Relaxed structures from a DFT study of interstitial Ar in TeO2 (P41212)

They can include metastable forms and reference structures, such as a clean host or a free molecule. Learned potentials proposed many of the starting structures, and made any amorphous part.

A periodic cell (1 Ar, 32 O and 16 Te atoms), relaxed in r2SCAN with forces of up to 0.35 eV/Å left:
49
Lattice="-9.6885 0 0 0 -9.6885 0 -4.8443 -4.8443 7.7035" pbc="T T T"
Te -9.523 -4.692 0.025
O -2.948 -6.005 0.373
O -2.978 -1.425 0.408
O -8.004 -1.168 0.462
O -8.17 -6.153 0.695
Ar -5.419 -6.85 1.01
O -3.643 -8.701 1.321
O -4.202 -3.62 1.393
O -9.211 -8.594 1.496
O -8.957 -3.591 1.463
Te -2.412 -7.02 1.874
Te -7.422 -2.242 1.902
Te -2.549 -2.39 2.008
Te -7.799 -7.251 2.185
O -6.17 -10.242 2.431
O -11.031 -5.267 2.363
O -11.04 -10.469 2.5
O -6.657 -5.594 2.996
O -3.708 -6.598 3.194
O -3.81 -11.472 3.277
O -8.544 -11.439 3.324
O -9.066 -6.725 3.454
Te -9.869 -9.859 3.838
Te -4.969 -9.792 3.805
Te -5.081 -4.969 3.798
Te -9.962 -4.893 3.869
O -11.602 -3.535 4.175
O -6.448 -8.33 4.3
O -11.444 -8.542 4.385
O -6.382 -3.49 4.399
O -10.675 -5.935 5.246
O -10.325 -10.96 5.285
O -5.562 -10.773 5.303
O -5.262 -6.02 5.358
Te -11.951 -12.306 5.794
Te -7.076 -12.189 5.829
Te -12.041 -7.402 5.751
Te -6.925 -7.246 5.758
O -8.246 -8.805 6.176
O -8.123 -4.327 6.243
O -13.29 -4.122 6.286
O -13.047 -9.115 6.452
O -10.687 -13.25 6.742
O -5.806 -7.878 7.127
O -10.728 -7.734 7.112
O -5.899 -12.698 7.208
Te -9.496 -9.294 7.471
Te -14.463 -14.416 7.634
Te -9.249 -4.898 7.65

A periodic cell (1 Ar, 32 O and 16 Te atoms, charge +2), relaxed in r2SCAN with forces of up to 0.18 eV/Å left:
49
Lattice="-9.6885 0 0 0 -9.6885 0 -4.8443 -4.8443 7.7035" pbc="T T T"
Te -4.807 -9.51 0.061
Te -9.582 -4.278 0.218
O -7.658 -1.141 0.323
O -3.024 -5.959 0.547
O -3.301 -1.141 0.547
O -7.927 -5.097 1.335
O -4.211 -8.299 1.403
O -4.247 -3.632 1.379
O -9.257 -2.88 1.405
O -9.116 -9.053 1.596
Te -2.557 -7.159 1.935
Te -2.725 -2.344 1.879
Te -7.289 -2.197 1.866
Te -7.271 -6.732 2.063
O -5.992 -10.377 2.325
O -10.71 -5.602 2.368
O -11.124 -10.499 2.498
O -5.722 -5.785 2.556
O -8.304 -11.217 3.346
O -3.789 -11.59 3.372
Te -9.746 -9.846 3.547
O -3.397 -6.565 3.53
O -8.338 -6.603 3.622
Te -5.018 -9.945 3.909
Te -9.78 -4.958 3.862
Te -4.817 -5.014 4.135
O -6.627 -8.586 4.245
O -11.418 -3.779 4.237
O -11.279 -8.547 4.381
O -6.602 -3.92 4.39
O -10.158 -11.065 5.076
O -5.656 -11.065 5.241
O -5.517 -6.32 5.284
O -10.389 -6.074 5.295
Te -11.706 -12.117 5.518
Te -7.218 -7.477 5.647
Te -7.179 -12.545 5.838
Te -11.822 -7.41 5.752
O -8.454 -9.086 6.148
O -13.514 -4.517 6.169
O -8.63 -4.26 6.195
O -13.333 -8.722 6.422
O -10.895 -12.689 7.104
O -10.757 -7.997 7.172
O -6.239 -8.014 7.211
O -6.273 -13.408 7.253
Ar -13.926 -11.835 7.458
Te -9.491 -9.607 7.638
Te -14.459 -5.176 7.694

A periodic cell (1 Ar, 32 O and 16 Te atoms, charge +1, atomic moments summing to 0.9 μB), relaxed in r2SCAN with forces of up to 0.22 eV/Å left:
49
Lattice="-9.6885 0 0 0 -9.6885 0 -4.8443 -4.8443 7.7035" pbc="T T T"
Te -9.527 -4.673 0.002
O -2.95 -5.98 0.371
O -2.98 -1.424 0.396
O -7.997 -1.158 0.463
O -8.213 -6.165 0.705
Ar -5.441 -6.829 1.029
O -3.65 -8.681 1.302
O -8.969 -3.585 1.446
O -4.202 -3.607 1.403
O -9.205 -8.604 1.52
Te -2.42 -6.997 1.872
Te -7.429 -2.237 1.905
Te -2.54 -2.385 2.011
Te -7.823 -7.244 2.198
O -6.153 -10.264 2.417
O -11.027 -5.303 2.373
O -11.036 -10.465 2.483
O -6.703 -5.606 3.023
O -3.698 -6.589 3.194
O -3.779 -11.469 3.306
O -8.545 -11.433 3.331
O -9.083 -6.759 3.48
Te -9.879 -9.856 3.838
Te -4.965 -9.797 3.797
Te -5.11 -4.978 3.807
Te -9.95 -4.909 3.88
O -11.586 -3.555 4.18
O -11.451 -8.515 4.348
O -6.472 -8.33 4.264
O -6.344 -3.462 4.38
O -10.368 -10.941 5.292
O -5.559 -10.757 5.315
O -10.639 -5.933 5.284
O -5.282 -6.019 5.369
Te -12.03 -7.406 5.748
Te -6.95 -7.259 5.745
Te -11.943 -12.321 5.794
Te -7.049 -12.179 5.823
O -8.227 -8.831 6.173
O -8.117 -4.33 6.212
O -13.29 -4.123 6.287
O -13.042 -9.121 6.436
O -10.67 -13.241 6.771
O -5.809 -7.881 7.113
O -10.719 -7.768 7.106
O -5.896 -12.704 7.212
Te -9.463 -9.303 7.486
Te -14.452 -14.428 7.638
Te -9.236 -4.884 7.62

A periodic cell (1 Ar, 32 O and 16 Te atoms, charge +2), relaxed in r2SCAN with forces of up to 0.22 eV/Å left:
49
Lattice="-9.6885 0 0 0 -9.6885 0 -4.8443 -4.8443 7.7035" pbc="T T T"
Te -9.65 -9.602 0.061
Te -3.696 -3.713 0.073
Te -9.487 -4.737 0.175
O -2.945 -5.643 0.314
O -7.942 -1.159 0.493
O -8.181 -6.096 0.672
O -3.265 -1.785 0.689
O -4.142 -8.231 1.164
O -9.076 -8.52 1.479
O -9.065 -3.512 1.543
Te -2.587 -6.948 1.722
O -3.988 -3.869 1.894
Te -7.365 -2.241 1.943
Te -7.446 -7.225 2.008
O -11.135 -10.092 2.31
O -5.938 -10.387 2.394
O -10.86 -5.531 2.401
Te -2.263 -2.221 2.394
O -6.278 -5.634 2.617
O -3.718 -6.572 3.176
O -8.435 -11.248 3.302
O -8.586 -6.722 3.431
O -3.608 -11.452 3.608
Te -9.906 -9.794 3.833
Te -4.943 -5.062 3.801
Te -4.964 -9.806 3.885
Te -9.849 -5.003 3.894
O -6.611 -8.449 4.156
O -11.72 -4.002 4.354
O -6.562 -3.684 4.381
O -10.664 -11.371 4.537
O -11.422 -8.681 4.655
O -5.565 -10.855 5.316
O -5.371 -6.285 5.277
O -10.257 -6.144 5.33
Te -7.123 -7.2 5.463
Te -12.209 -12.489 5.724
Te -7.128 -12.248 5.751
O -8.655 -8.815 5.932
Te -11.758 -7.448 6.029
O -13.494 -4.227 6.243
O -8.428 -4.202 6.223
O -13.153 -8.893 6.587
O -11.048 -13.208 7.061
O -6.567 -8.159 7.135
O -6.077 -12.802 7.24
Ar -10.484 -10.575 7.386
O -10.483 -7.797 7.486
Te -9.589 -14.356 7.625

A periodic cell (1 Ar, 32 O and 16 Te atoms, charge -2), relaxed in r2SCAN with forces of up to 0.22 eV/Å left:
49
Lattice="-9.6885 0 0 0 -9.6885 0 -4.8443 -4.8443 7.7035" pbc="T T T"
Te -4.348 -9.722 0.145
Te -9.264 -9.151 0.148
Ar -5.739 -7.149 0.167
Te -9.482 -4.596 0.243
O -3.211 -5.993 0.541
O -2.868 -1.196 0.466
O -7.855 -1.154 0.551
O -8.472 -6.145 0.944
O -4.153 -3.38 1.37
O -3.862 -8.635 1.587
O -9.105 -3.428 1.718
Te -2.455 -6.916 1.999
Te -2.381 -2.317 2.009
Te -7.42 -2.219 2.016
O -9.305 -8.445 2.067
O -10.879 -5.284 2.2
Te -7.685 -7.149 2.343
O -6.013 -10.295 2.41
O -6.385 -5.46 2.397
O -10.937 -10.446 2.525
O -3.782 -6.446 3.232
O -3.645 -11.373 3.283
O -8.397 -11.193 3.438
Te -5.101 -4.828 3.673
Te -4.906 -9.744 3.813
O -8.509 -6.431 3.838
O -11.804 -3.597 3.802
Te -9.957 -9.883 4.032
Te -10.155 -4.847 4.003
O -6.557 -8.477 4.34
O -11.014 -6.449 4.42
O -6.633 -3.545 4.429
O -11.782 -8.879 4.622
O -5.59 -6.058 5
O -10.408 -11.262 5.191
O -5.404 -10.879 5.242
O -4.023 -4.27 5.496
Te -12.322 -12.659 5.614
Te -6.926 -7.264 5.77
Te -7.038 -12.094 5.868
Te -12.077 -7.478 5.86
O -11.019 -4.3 6.001
O -8.063 -8.998 6.403
O -8.25 -13.744 6.452
O -10.421 -7.568 6.81
O -5.554 -7.77 6.955
O -12.667 -8.984 7.124
O -5.883 -12.486 7.306
Te -9.447 -9.267 7.603

A periodic cell (1 Ar, 32 O and 16 Te atoms), relaxed in HSE06:
49
Lattice="-9.6885 0 0 0 -9.6885 0 -4.8443 -4.8443 7.7035" pbc="T T T"
Te -9.514 -4.684 0.033
O -2.967 -6.014 0.375
O -2.967 -1.407 0.412
O -8.017 -1.169 0.475
O -8.189 -6.149 0.721
Ar -5.441 -6.842 0.987
O -3.67 -8.692 1.307
O -4.186 -3.607 1.378
O -9.195 -8.582 1.49
O -8.947 -3.591 1.461
Te -2.439 -7.008 1.869
Te -7.443 -2.228 1.908
Te -2.557 -2.377 2.004
Te -7.819 -7.232 2.2
O -6.177 -10.256 2.44
O -11.051 -5.279 2.367
O -11.035 -10.471 2.491
O -6.64 -5.605 3.003
O -3.721 -6.594 3.181
O -3.806 -11.458 3.257
O -8.551 -11.43 3.327
O -9.072 -6.714 3.464
Te -9.883 -9.871 3.83
Te -4.985 -9.812 3.804
Te -5.086 -4.975 3.804
Te -9.993 -4.91 3.87
O -11.6 -3.54 4.178
O -6.426 -8.335 4.319
O -11.439 -8.546 4.388
O -6.372 -3.495 4.401
O -10.708 -5.941 5.238
O -10.332 -10.952 5.275
O -5.571 -10.784 5.295
O -5.267 -6.004 5.362
Te -11.933 -12.319 5.789
Te -7.061 -12.209 5.83
Te -12.034 -7.427 5.751
Te -6.903 -7.256 5.767
O -8.238 -8.791 6.188
O -8.114 -4.325 6.233
O -13.272 -4.105 6.309
O -13.043 -9.125 6.466
O -10.664 -13.246 6.722
O -5.788 -7.879 7.127
O -10.726 -7.767 7.101
O -5.894 -12.713 7.203
Te -9.461 -9.288 7.477
Te -14.444 -14.402 7.633
Te -9.228 -4.885 7.637

A periodic cell (1 Ar, 32 O and 16 Te atoms, charge +2), relaxed in HSE06 with forces of up to 0.12 eV/Å left:
49
Lattice="-9.6885 0 0 0 -9.6885 0 -4.8443 -4.8443 7.7035" pbc="T T T"
O -3.072 -1.078 0.429
O -8.072 -1.025 0.481
O -3.072 -6.043 0.563
O -7.811 -5.758 0.551
Ar -9.385 -8.092 1.319
O -4.042 -3.583 1.27
O -4.226 -8.369 1.383
O -9.191 -3.398 1.377
Te -2.57 -2.282 1.772
Te -7.551 -2.146 1.846
Te -2.639 -7.128 2.005
Te -7.076 -6.699 1.973
O -5.8 -5.295 2.295
O -6.135 -10.4 2.408
O -10.931 -10.295 2.354
O -10.878 -5.621 2.429
O -3.673 -11.516 3.213
O -8.611 -11.326 3.388
O -3.689 -6.461 3.417
O -8.171 -6.158 3.361
Te -4.947 -9.909 3.771
Te -9.82 -4.934 3.814
Te -4.772 -4.714 3.792
Te -9.995 -9.989 3.886
O -8.822 -8.633 3.938
O -6.542 -3.596 4.127
O -11.452 -8.69 4.342
O -6.267 -8.425 4.291
O -11.487 -3.707 4.344
O -10.247 -6.178 5.146
O -5.502 -10.986 5.221
O -5.533 -5.825 5.191
O -10.411 -11.013 5.361
Te -7.119 -12.281 5.595
Te -7.419 -7.803 5.595
Te -11.803 -7.457 5.739
Te -12.049 -12.352 5.779
O -13.354 -4.349 6.033
O -8.559 -4.059 6.186
O -8.229 -9.414 6.29
O -13.247 -8.84 6.311
O -6.051 -13.169 6.876
O -10.587 -8.043 7.021
O -6.09 -7.96 7.02
Te -5.059 -5.182 6.97
O -11.009 -12.883 7.218
Te -9.543 -14.361 7.66
Te -9.479 -9.665 7.699
Te -14.419 -9.391 7.653

A periodic cell (1 Ar, 32 O and 16 Te atoms, charge +1, net moment 1 μB), relaxed in HSE06 with forces of up to 0.13 eV/Å left:
49
Lattice="-9.6885 0 0 0 -9.6885 0 -4.8443 -4.8443 7.7035" pbc="T T T"
Te -9.507 -4.679 0.02
O -2.973 -5.981 0.365
O -2.966 -1.383 0.412
O -8.032 -1.148 0.501
O -8.223 -6.147 0.741
Ar -5.472 -6.807 0.996
O -3.609 -8.633 1.302
O -4.184 -3.596 1.356
O -9.268 -8.566 1.508
O -8.97 -3.587 1.462
Te -2.496 -6.979 1.85
Te -7.457 -2.24 1.913
Te -2.554 -2.375 1.996
Te -7.858 -7.264 2.194
O -11.022 -5.415 2.374
O -11.027 -10.488 2.476
O -6.173 -10.269 2.452
O -6.718 -5.602 3.028
O -3.704 -6.61 3.192
O -3.788 -11.479 3.276
O -8.549 -11.438 3.343
O -9.083 -6.773 3.503
Te -9.879 -9.883 3.824
Te -4.983 -9.815 3.805
Te -5.17 -4.942 3.798
Te -9.96 -4.975 3.898
O -11.573 -3.604 4.176
O -11.444 -8.511 4.333
O -6.383 -8.336 4.317
O -6.347 -3.441 4.369
O -10.361 -10.943 5.271
O -5.561 -10.785 5.315
O -10.668 -5.944 5.303
O -5.287 -5.953 5.365
Te -12.048 -7.444 5.737
Te -11.919 -12.36 5.776
Te -7.026 -12.159 5.818
Te -6.895 -7.262 5.758
O -8.223 -8.794 6.176
O -8.104 -4.332 6.202
O -13.25 -4.108 6.35
O -13.014 -9.138 6.463
O -10.615 -13.248 6.724
O -5.758 -7.855 7.11
O -10.735 -7.762 7.091
O -5.912 -12.702 7.205
Te -9.475 -9.262 7.454
Te -14.446 -14.421 7.645
Te -9.203 -4.852 7.606

A periodic cell (1 Ar, 32 O and 16 Te atoms, charge +2), relaxed in HSE06 with forces of up to 0.22 eV/Å left:
49
Lattice="-9.6885 0 0 0 -9.6885 0 -4.8443 -4.8443 7.7035" pbc="T T T"
Te -9.601 -9.601 0.015
Te -3.74 -3.745 0.019
Te -9.451 -4.746 0.139
O -2.936 -5.628 0.305
O -7.97 -1.179 0.523
O -8.213 -6.142 0.638
O -3.313 -1.78 0.641
O -4.11 -8.245 1.17
O -9.079 -8.529 1.458
O -9.032 -3.564 1.521
Te -2.583 -6.907 1.719
O -4.018 -3.847 1.835
Te -7.54 -7.269 2.004
Te -7.393 -2.254 1.958
Te -2.342 -2.238 2.289
O -5.982 -10.399 2.414
O -11.112 -10.198 2.369
O -10.907 -5.492 2.39
O -6.334 -5.704 2.732
O -3.706 -6.545 3.166
O -8.479 -11.352 3.333
O -8.686 -6.744 3.386
O -3.589 -11.431 3.571
Te -4.973 -5.08 3.813
Te -9.916 -9.836 3.892
Te -4.981 -9.816 3.869
Te -9.861 -5.008 3.864
O -6.598 -8.453 4.16
O -11.633 -3.92 4.335
O -6.54 -3.679 4.38
O -11.391 -8.612 4.594
O -10.55 -11.268 4.874
O -5.564 -10.857 5.294
O -5.379 -6.279 5.317
O -10.302 -6.109 5.311
Te -7.105 -7.202 5.438
Te -12.133 -12.428 5.7
Te -7.102 -12.267 5.755
O -8.684 -8.86 5.899
Te -11.746 -7.433 5.998
O -8.397 -4.213 6.231
O -13.384 -4.25 6.261
O -13.122 -8.921 6.559
O -10.991 -13.088 7.06
O -6.634 -8.153 7.101
O -6.017 -12.822 7.193
O -10.472 -7.781 7.424
Te -9.592 -14.301 7.606
Ar -10.503 -10.52 7.646

A periodic cell (1 Ar, 32 O and 16 Te atoms, charge -2), relaxed in HSE06 with forces of up to 0.11 eV/Å left:
49
Lattice="-9.6885 0 0 0 -9.6885 0 -4.8443 -4.8443 7.7035" pbc="T T T"
Ar -5.746 -7.156 0.148
Te -4.316 -9.706 0.159
Te -9.264 -9.141 0.179
Te -9.472 -4.58 0.251
O -2.851 -1.177 0.475
O -3.205 -5.979 0.551
O -7.886 -1.127 0.6
O -8.464 -6.134 0.917
O -4.136 -3.376 1.349
O -3.88 -8.613 1.591
O -9.094 -3.427 1.71
O -9.283 -8.421 2.009
Te -2.459 -6.891 2.003
Te -2.394 -2.294 2.014
Te -7.435 -2.197 2.037
O -10.886 -5.295 2.224
Te -7.672 -7.104 2.32
O -6.012 -10.312 2.427
O -6.394 -5.466 2.382
O -10.929 -10.463 2.552
O -3.761 -6.412 3.239
O -3.652 -11.366 3.269
O -8.404 -11.201 3.461
Te -5.119 -4.831 3.668
Te -4.921 -9.757 3.823
O -8.514 -6.43 3.808
O -11.769 -3.577 3.808
Te -10.182 -4.856 4.006
Te -9.967 -9.883 4.054
O -6.549 -8.502 4.342
O -10.99 -6.47 4.445
O -6.625 -3.55 4.442
O -11.778 -8.874 4.612
O -5.623 -6.077 4.957
O -10.394 -11.205 5.245
O -5.395 -10.89 5.243
O -4.02 -4.316 5.437
Te -12.34 -12.736 5.62
Te -6.916 -7.297 5.755
Te -7.019 -12.102 5.872
Te -12.058 -7.492 5.851
O -11.008 -4.331 6
O -8.099 -8.999 6.381
O -8.25 -13.714 6.472
O -10.443 -7.59 6.842
O -5.561 -7.776 6.944
O -12.704 -8.999 7.072
O -5.869 -12.492 7.292
Te -9.446 -9.265 7.608

A periodic cell (1 Ar, 32 O and 16 Te atoms, charge +2), relaxed in DD-RSH-CAM with forces of up to 0.20 eV/Å left:
49
Lattice="-9.6885 0 0 0 -9.6885 0 -4.8443 -4.8443 7.7035" pbc="T T T"
Te -4.775 -9.488 0.019
Te -9.516 -4.26 0.186
O -7.71 -1.015 0.426
O -3.484 -1.262 0.519
O -3.066 -5.883 0.637
O -4.137 -8.308 1.3
O -7.858 -5.065 1.348
O -4.397 -3.676 1.361
O -9.22 -2.855 1.393
O -9.35 -9.094 1.801
Te -2.936 -2.446 1.848
Te -2.558 -7.123 1.915
Te -7.401 -2.089 1.907
Te -7.269 -6.641 2.096
O -1.807 -10.459 2.446
O -6.109 -10.339 2.454
O -10.728 -5.69 2.464
O -5.72 -5.787 2.636
O -3.952 -11.686 3.324
O -8.493 -11.048 3.338
Te -10.027 -9.958 3.327
O -3.433 -6.647 3.466
O -8.321 -6.521 3.61
Te -9.739 -5.001 3.844
Te -5.066 -9.997 3.965
O -10.635 -8.404 4.149
Te -4.801 -5.062 4.138
O -11.344 -3.725 4.215
O -6.525 -8.616 4.384
O -6.502 -3.927 4.436
O -10.42 -10.864 4.944
O -5.658 -11.11 5.294
O -10.348 -6.018 5.298
O -5.481 -6.265 5.354
Te -11.771 -12.176 5.498
Te -11.64 -7.469 5.613
Te -7.186 -7.545 5.74
Te -7.109 -12.608 5.863
O -13.478 -4.473 6.213
O -8.533 -4.298 6.234
O -8.306 -9.138 6.291
O -13.219 -8.787 6.484
O -10.79 -12.647 6.957
O -10.633 -8.032 7.006
O -6.193 -13.462 7.239
O -6.106 -7.91 7.207
Ar -13.886 -11.898 7.604
Te -9.477 -9.664 7.622
Te -14.454 -5.204 7.587

A periodic cell (1 Ar, 32 O and 16 Te atoms, charge +1, net moment 1 μB), relaxed in DD-RSH-CAM with forces of up to 0.19 eV/Å left:
49
Lattice="-9.6885 0 0 0 -9.6885 0 -4.8443 -4.8443 7.7035" pbc="T T T"
Te -9.489 -4.653 0.033
O -2.992 -5.975 0.368
O -2.932 -1.334 0.435
O -8.048 -1.114 0.543
O -8.256 -6.106 0.806
Ar -5.52 -6.811 0.94
O -3.587 -8.583 1.271
O -4.157 -3.547 1.317
O -8.974 -3.555 1.444
O -9.263 -8.534 1.493
Te -2.544 -6.958 1.835
Te -7.485 -2.216 1.918
Te -2.567 -2.344 1.982
Te -7.888 -7.245 2.21
O -11.062 -5.438 2.386
O -11.047 -10.479 2.499
O -6.208 -10.296 2.497
O -6.72 -5.653 3.05
O -3.803 -11.46 3.232
O -3.742 -6.624 3.163
O -8.583 -11.428 3.32
O -9.112 -6.757 3.492
Te -9.9 -9.905 3.827
Te -5.003 -9.841 3.811
Te -5.193 -4.964 3.793
Te -10.014 -4.998 3.894
O -11.597 -3.635 4.187
O -11.434 -8.545 4.372
O -6.36 -8.368 4.354
O -6.35 -3.492 4.392
O -10.376 -10.981 5.237
O -5.558 -10.832 5.285
O -10.711 -5.972 5.272
O -5.274 -5.963 5.342
Te -12.03 -7.475 5.745
Te -11.881 -12.39 5.77
Te -7 -12.188 5.817
Te -6.855 -7.272 5.758
O -8.188 -8.759 6.212
O -8.061 -4.328 6.229
O -13.216 -4.098 6.395
O -12.988 -9.134 6.513
O -10.558 -13.274 6.661
O -5.72 -7.852 7.087
O -10.708 -7.763 7.062
O -5.886 -12.703 7.186
Te -9.446 -9.222 7.449
Te -9.159 -4.834 7.607
Te -14.422 -14.391 7.656

A periodic cell (1 Ar, 32 O and 16 Te atoms, charge +2), relaxed in DD-RSH-CAM with forces of up to 0.21 eV/Å left:
49
Lattice="-9.6885 0 0 0 -9.6885 0 -4.8443 -4.8443 7.7035" pbc="T T T"
Te -9.589 -9.591 0.019
Te -3.72 -3.714 0.025
Te -9.413 -4.725 0.144
O -2.947 -5.576 0.316
O -3.296 -1.79 0.649
O -8 -1.147 0.573
O -8.196 -6.091 0.682
O -4.107 -8.189 1.121
O -9.089 -8.484 1.415
O -9.041 -3.54 1.504
Te -2.597 -6.857 1.692
O -3.996 -3.825 1.818
Te -7.571 -7.248 2.009
Te -7.43 -2.233 1.969
Te -2.365 -2.22 2.297
O -6.034 -10.418 2.445
O -11.123 -10.199 2.401
O -10.925 -5.501 2.405
O -6.342 -5.738 2.74
O -3.724 -6.508 3.108
O -8.518 -11.355 3.326
O -8.712 -6.729 3.364
O -3.618 -11.412 3.537
Te -4.996 -5.105 3.81
Te -9.941 -9.866 3.895
Te -5.021 -9.849 3.87
Te -9.882 -5.038 3.864
O -6.592 -8.484 4.199
O -11.629 -3.954 4.354
O -6.546 -3.716 4.386
O -11.355 -8.636 4.652
O -10.6 -11.286 4.844
O -5.588 -10.904 5.263
O -5.375 -6.302 5.276
O -10.308 -6.131 5.295
Te -7.087 -7.233 5.452
Te -12.128 -12.477 5.696
Te -7.082 -12.306 5.745
O -8.656 -8.812 5.926
Te -11.697 -7.453 6.023
O -13.342 -4.272 6.301
O -8.376 -4.221 6.251
O -13.073 -8.91 6.605
O -10.948 -13.086 7.012
O -5.98 -12.855 7.139
O -6.628 -8.135 7.104
O -10.434 -7.791 7.422
Te -9.574 -14.262 7.603
Ar -10.496 -10.52 7.624

A periodic cell (1 Ar, 32 O and 16 Te atoms, charge -2), relaxed in DD-RSH-CAM with forces of up to 0.13 eV/Å left:
49
Lattice="-9.6885 0 0 0 -9.6885 0 -4.8443 -4.8443 7.7035" pbc="T T T"
Ar -5.77 -7.126 0.116
Te -4.304 -9.672 0.182
Te -9.287 -9.151 0.182
Te -9.45 -4.567 0.237
O -2.854 -1.127 0.518
O -3.205 -5.95 0.568
O -7.906 -1.094 0.647
O -8.474 -6.103 0.944
O -4.091 -3.349 1.316
O -3.918 -8.57 1.591
O -9.072 -3.418 1.664
O -9.288 -8.41 1.95
Te -2.469 -6.849 2.01
Te -2.401 -2.264 2.009
Te -7.448 -2.184 2.04
Te -7.688 -7.085 2.317
O -10.904 -5.307 2.254
O -6.423 -5.515 2.426
O -6.031 -10.333 2.468
O -10.938 -10.463 2.577
O -3.654 -11.355 3.236
O -3.753 -6.359 3.226
O -8.43 -11.229 3.448
Te -5.137 -4.84 3.671
Te -4.945 -9.783 3.84
O -8.55 -6.471 3.793
O -11.754 -3.568 3.805
Te -10.218 -4.857 4.013
Te -9.969 -9.909 4.056
O -6.513 -8.53 4.381
O -11.013 -6.451 4.475
O -6.62 -3.601 4.492
O -11.72 -8.875 4.623
O -5.613 -6.106 4.926
O -10.406 -11.209 5.229
O -5.413 -10.94 5.208
O -4.008 -4.35 5.363
Te -12.36 -12.775 5.599
Te -12.022 -7.517 5.849
Te -6.878 -7.311 5.753
Te -7.006 -12.128 5.876
O -11.014 -4.324 5.976
O -8.059 -8.968 6.41
O -8.243 -13.677 6.521
O -10.437 -7.624 6.838
O -5.532 -7.78 6.926
O -12.715 -9.014 7.041
O -5.853 -12.507 7.267
Te -9.396 -9.256 7.611

A periodic cell (32 O and 16 Te atoms), relaxed in HSE06 with forces of up to 0.20 eV/Å left:
48
Lattice="-9.6885 0 0 0 -9.6885 0 -4.8443 -4.8443 7.7035" pbc="T T T"
O -7.948 -5.985 0.492
O -3.114 -5.982 0.505
O -7.952 -1.142 0.498
O -3.112 -1.138 0.492
O -8.988 -8.402 1.386
O -4.143 -8.403 1.398
O -8.978 -3.564 1.396
O -4.146 -3.551 1.388
Te -7.419 -7.098 1.906
Te -2.574 -7.089 1.913
Te -7.416 -2.242 1.913
Te -2.578 -2.246 1.908
O -10.959 -10.348 2.425
O -6.116 -10.342 2.429
O -10.959 -5.505 2.43
O -6.113 -5.514 2.43
O -8.538 -11.412 3.314
O -3.695 -11.411 3.312
O -8.54 -6.571 3.307
O -3.687 -6.566 3.321
Te -9.843 -9.832 3.831
Te -4.997 -9.824 3.837
Te -9.837 -4.99 3.835
Te -4.999 -4.985 3.836
O -6.589 -3.675 4.344
O -11.426 -8.522 4.352
O -6.575 -8.52 4.361
O -11.419 -3.683 4.358
O -10.362 -10.94 5.242
O -5.515 -10.946 5.24
O -10.352 -6.106 5.244
O -5.519 -6.093 5.249
Te -11.947 -12.255 5.761
Te -7.103 -12.254 5.756
Te -11.947 -7.406 5.76
Te -7.106 -7.403 5.768
O -13.263 -8.973 6.276
O -8.415 -8.974 6.275
O -13.252 -4.137 6.277
O -8.418 -4.124 6.276
O -10.842 -12.782 7.18
O -5.99 -12.795 7.159
O -10.845 -7.951 7.171
O -6.002 -7.947 7.182
Te -14.368 -14.361 7.683
Te -9.523 -14.352 7.689
Te -14.358 -9.516 7.693
Te -9.522 -9.51 7.688

A periodic cell (32 O and 16 Te atoms), relaxed in DD-RSH-CAM with forces of up to 0.19 eV/Å left:
48
Lattice="-9.6885 0 0 0 -9.6885 0 -4.8443 -4.8443 7.7035" pbc="T T T"
Te -9.487 -9.492 0.002
Te -4.646 -9.496 0.008
Te -9.485 -4.644 0.002
Te -4.646 -4.642 0.005
O -7.967 -5.973 0.537
O -3.125 -5.977 0.548
O -7.964 -1.134 0.545
O -3.134 -1.129 0.557
O -8.958 -8.398 1.398
O -4.126 -8.393 1.404
O -8.964 -3.552 1.399
O -4.122 -3.555 1.407
Te -7.449 -7.065 1.937
Te -2.611 -7.071 1.949
Te -7.445 -2.227 1.946
Te -2.606 -2.224 1.949
O -11.015 -10.348 2.503
O -6.163 -10.349 2.493
O -11.009 -5.506 2.498
O -6.169 -5.502 2.49
O -8.59 -11.401 3.304
O -3.745 -11.405 3.316
O -8.582 -6.56 3.311
O -3.749 -6.559 3.311
Te -9.87 -9.839 3.859
Te -5.026 -9.845 3.857
Te -9.872 -4.995 3.856
Te -5.031 -4.999 3.855
O -11.397 -8.508 4.401
O -6.564 -8.513 4.4
O -11.399 -3.66 4.392
O -6.561 -3.671 4.4
O -10.374 -10.931 5.259
O -5.537 -10.935 5.254
O -10.369 -6.085 5.263
O -5.537 -6.093 5.253
Te -11.909 -12.267 5.795
Te -7.067 -12.267 5.8
Te -11.91 -7.421 5.802
Te -7.072 -7.421 5.802
O -13.202 -8.966 6.331
O -8.358 -8.968 6.345
O -13.197 -4.127 6.336
O -8.351 -4.125 6.349
O -10.775 -12.79 7.16
O -5.931 -12.787 7.163
O -10.781 -7.94 7.172
O -5.938 -7.944 7.163

A periodic cell (1 Ar, 32 O and 16 Te atoms), relaxed in HSE06 with forces of up to 0.13 eV/Å left:
49
Lattice="-9.6885 0 0 0 -9.6885 0 -4.8443 -4.8443 7.7035" pbc="T T T"
Te -9.518 -4.692 0.09
O -3.025 -6.005 0.376
O -2.922 -1.373 0.424
O -8.032 -1.173 0.532
Ar -5.618 -6.882 0.776
O -8.314 -6.152 0.848
O -3.771 -8.657 1.255
O -4.166 -3.58 1.373
O -8.984 -3.587 1.525
O -9.234 -8.582 1.566
Te -2.517 -7.037 1.85
Te -2.543 -2.365 2.004
Te -7.453 -2.232 1.958
Te -7.846 -7.23 2.293
O -11.079 -5.34 2.371
O -11.023 -10.457 2.479
O -6.201 -10.251 2.455
O -6.614 -5.604 2.96
O -3.852 -6.62 3.1
O -3.804 -11.434 3.237
O -8.554 -11.409 3.372
O -9.057 -6.712 3.597
Te -9.901 -9.84 3.83
Te -4.982 -9.804 3.793
Te -5.06 -4.976 3.755
Te -10.07 -4.924 3.896
O -11.694 -3.545 4.137
O -6.376 -8.299 4.335
O -6.355 -3.466 4.343
O -11.504 -8.571 4.367
O -10.893 -5.948 5.191
O -10.365 -10.927 5.262
O -5.56 -10.781 5.284
O -5.232 -5.932 5.356
Te -11.884 -12.334 5.775
Te -7.03 -12.225 5.801
Te -12.07 -7.499 5.791
Te -6.841 -7.223 5.79
O -8.145 -8.784 6.234
O -7.99 -4.391 6.228
O -10.445 -13.286 6.424
O -13.144 -4.091 6.468
O -12.968 -9.22 6.575
O -10.681 -7.761 7.057
O -5.674 -7.814 7.111
O -5.851 -12.69 7.181
Te -9.405 -9.295 7.479
Te -9.203 -4.903 7.565
Te -14.421 -14.391 7.68
